Computed values

Compound; Space group; System; Method; Remark; Average volume per atom [Å³/atom]; observed
MgCu2SiS4; Pmn21; +0.5% biaxial strain in the (001) plane; PET-MAD-S 1.6 (machine-learned potential); -; 18.8; unstrained MgCu2SiS4 (Pmn21): volume = 18.83 Å³/atom (293 K, diffraction)
CaZnGa2Al; F222; -; GGA-PBEsol; -; 18.8; -
KNO2; Cm; -; PBEsol+D3(BJ); -; 17.6; volume = 18.41 Å³/atom (diffraction)
Mo2Ag2Cu; I4mm; at 12 GPa; EAM (force field); doubtful: it relaxed to a cell whose proportions differ from the given one's by over 8%; 15.1; -
TaMoSi2As2; P4mm; -; HSE; -; 15.5; -
Sc3Ni2Zn; P4/mmm; -; PET-OMat-S (machine-learned potential); -; 16.8; -
Cs3K2AgSb2; R-3m; (0001) biaxial strain, ε = -4.5%; TPSSh; -; 39.6; -
Ti4FeS4; I4/m; -; PET-OMat-S (machine-learned potential); -; 15.9; -